Formula; Space group; System; experiment; Method; Remark; Result
NbMnLiO₄; P4₃22; -; -; r2SCAN; not the ground state; magnetic moment per atom 0.71 μ_B/atom
Pb₄FeLi; I4/mcm; -; -; PBE; -; "cell parameter a 6.883 Å; c-axis length 12.49 Å"
Ag6InSn; P4/mmm; -; -; LDA; -; DOS within ~0.2 eV of E_F 0.251 states/eV per atom
ZnMgO₂; P4̄m2; -; -; rigid-ion Morse (force field); without LO-TO splitting; ω_max(Γ) 607 cm^-1
HfAl₂BaO₆; P4/mmm; using the SrAl₂HfO₆ cell parameters; -; GW (G0W0@PBE); -; calculated E_gap 3.58 eV
GaInO₃; R32; -2.4% isotropic strain within the (0001) plane; unstrained GaInO3 (P63/mmc): volume 11.42 Å³/atom (diffraction); PET-OMat-S (machine-learned potential); -; atomic volume 11.3 Å3/atom
MgCoNi2C; P4/mmm; -; -; SevenNet-0 (machine-learned potential); -; elastic stiffness constant C44 22.08 GPa
hcp Co; P63/mmc; +1.2% biaxial strain in the (0001) plane; -; PBEsol; -; lowest zone-centre optic mode frequency (negative when imaginary) 160.0 cm^-1
GeMoCSn; R3m; -; -; rev-vdW-DF2; -; atomic volume 18.1 Å3/atom
Mo₅W₃; Cmm2; ε_[100] = +1.2%, uniaxial; -; r2SCAN; -; calculated E_gap 0.00 eV
NbTaC₂; P4/mmm; -0.75% isotropic strain within the (110) plane; -; PBEsol; -; strain along the (110) plane normal 0.231 %
PbBaAsI; Pmm2; -; -; PBE; -; atomic volume 51.5 Å3/atom
BiCoNaO₄; P4₃22; -; -; r2SCAN; -; magnetic moment per atom 0.22 μ_B/atom
Nb₃Co₂KO₁₀; P4/mmm; -; -; PBE+U; -; max. atomic spin moment m_s 2.740 μ_B
W₂S₃Se; -; 2D form, isotropic in-plane strain of -2%; -; PBE; doubtful; conduction-band effective mass 0.62 m0
GaBiO₃; R3̄c; -; -; HSE06@PBE; -; calculated E_gap 3.59 eV
delta-SnAu; P6₃/mmc; -; volume 22.35 Å³/atom (diffraction); MACE-MPA-0 (machine-learned potential); -; atomic volume 23.8 Å3/atom
GaInPSb; P3m1; +2% isotropic strain within the (0001) plane; -; r2SCAN+D3(BJ); -; DOS within ~0.2 eV of E_F 0.128 states/eV per atom
SnSi₄C₅; R3m; -; -; HSE06+D3(BJ); -; calculated E_gap 1.90 eV
BiNaCs₂F₆; Fm3̄m; -; -; optB88-vdW; -; "G_H 23.10 GPa; Hill-averaged Young's modulus 58.82 GPa; elastic stiffness constant C11 81.06 GPa; elastic stiffness constant C12 24.33 GPa; elastic stiffness constant C44 20.13 GPa"
SnCuO₂; -; 2D form, isotropic in-plane strain of +1.5%; -; PBEsol; without LO-TO splitting; ω_max(Γ) 530 cm^-1
BAl2N3; P3m1; -; -; PBEsol; -; atomic volume 9.0 Å3/atom
B₄N₃As; Pmm2; +0.5% isotropic strain within the (100) plane; -; MACE-MPA-0 (machine-learned potential); -; "energy relative to the unstrained structure 0.751 meV atom⁻¹; half-trace of the in-plane stress tensor (compression negative) 3.097 GPa"
Mo₄S₇Se; P3m1; -0.5% isotropic strain within the (0001) plane; -; PBE+D3(BJ); -; conduction-band effective mass 0.62 m0
In₂GeSiO₇; Cm; -0.75% isotropic strain within the (100) plane; -; r2SCAN; -; atomic volume 12.4 Å3/atom
PbTi₂Si; Pmn2₁; using the Zr₂PbSi cell parameters; -; PBE; -; "average nearest-neighbor distance 2.672 Å; average distance from the Ti site to the atoms in its nearest-neighbour shell 2.790 Å"
Ni₃PdSi₈; Cmmm; -; -; PBE; -; formation enthalpy -0.30 eV atom⁻¹
Hf₃ZrO₈; Cmmm; -; -; PBE; -; calculated direct band gap 3.740 eV
In₂Cd₂O₅; -; 2D form; -; HSE06@PBE; -; valence band maximum below the vacuum level 8.88 eV
WS2; Fd-3m; -; WS2 (2M (monoclinic, 1T' layers), C2/m): Debye temperature 213.4 K (powder, calorimetric, heat capacity); PBE; -; "VRH Poisson's ratio 0.235; longitudinal sound velocity v_l (polycrystalline) 4.332 km s⁻¹; transverse sound velocity v_t of the polycrystalline aggregate 2.550 km s⁻¹; θ_D from the mean sound velocity 322.5 K"
Hf3S4Se2; P-3m1; P-3m1 order with 17% unlike pairs; -; vdW-DF-cx; doubtful: it includes the strain energy of another functional's geometry; formation enthalpy -1.61 eV atom⁻¹
GaS; -; sheet; -; MS2; -; electron affinity χ 3.56 eV